| Crystal | Space group | Case | expt. | Method | Remark | Result |
|---|---|---|---|---|---|---|
| cobalt nickel silicide Co2NiSi6 | I4/mmm | - | - | r2SCAN | - | volume 12.6 Å3/atom |
| Sn2SSe3 | P3m1 | - | - | LDA | - | volume 23.9 Å3/atom |
| Ni-Fe compound Ni3Fe | Fm-3m | - | - | AM05 | doubtful | DOS near E_F (about ±0.2 eV) 0.945 states/eV per atom; degree of spin polarisation around E_F -49.01 % |
| gallium antimonide | - | - | shear modulus 35.4 GPa (zincblende, isotropic polycrystal average), Young's modulus 85 GPa (polycrystal, 298 K), C11 88.34 GPa (cubic), C12 40.27 GPa, C44 43.2 GPa (cubic), Poisson's ratio 0.31 (zincblende) | PET-OMAD-S (machine-learned potential) | - | Hill shear modulus 26.04 GPa; Hill Young's modulus E_H 66.15 GPa; elastic stiffness constant C11 70.71 GPa; elastic stiffness constant C12 36.60 GPa; elastic stiffness constant C44 34.59 GPa; polycrystalline Poisson's ratio ν (Hill average) 0.270 |
| ordered K0.5Li0.5Ge | Imm2 | - | - | PET-MAD-S 1.6 (machine-learned potential) | doubtful: it relaxed to a cell whose proportions differ from the given one's by over 8% | frequency of the lowest Γ-point optical mode (negative values denote imaginary frequencies) 50.77 cm-1 |
| In4ScSbAs5N | P3m1 | - | - | LDA | - | calculated band-gap energy 0.00 eV |
| Ge2PBr | - | sheet, isotropic in-plane strain of +1.2% | - | PBEsol | - | electron affinity 4.55 eV |
| CsCl-type AlRu | - | - | shear modulus 106 GPa (polycrystal, experimental column of Table 8), Young's modulus 267 GPa | PBE | - | DOS near E_F (about ±0.2 eV) 0.799 states/eV per atom; avg. Fermi velocity v_F 5.531 10⁵ m/s; Hill shear modulus 108.3 GPa; Hill Young's modulus E_H 275.9 GPa; elastic stiffness constant C11 316.2 GPa; elastic stiffness constant C12 146.4 GPa |
| C15 TaV2 | - | +2.4% (001) biaxial strain | unstrained TaV2 (Fd-3m): volume 15.29 Å³/atom (diffraction) | PBE | - | volume 15.4 Å3/atom |
| Rh-Al compound RhAl3 | Pm-3m | uniaxial strain ε = +2% along [111] | - | PET-OMat-S (machine-learned potential) | - | strain energy 2.215 meV per atom; uniaxial stress (+ tensile, − compressive) 2.342 GPa |
| Co5Ag6Ni | P3m1 | - | - | PBE | - | density ρ 9.550 g/cc; average distance from each atom to its closest neighbor 2.618 Å; cell parameter a 2.735 Å; c lattice constant 26.86 Å; ⟨d_NN⟩ (Ni site, 12-fold coordination) 2.728 Å |
| ordered TiSi0.5Ge0.5 | C2/m | +1% (001) biaxial strain | - | PBEsol | - | cell parameter a 5.723 Å; lattice constant b 7.612 Å; c lattice constant 2.816 Å; density ρ 5.414 g/cc; average distance from each atom to its closest neighbor 2.626 Å; shortest bond length from Ge to its first coordination sphere 2.626 Å |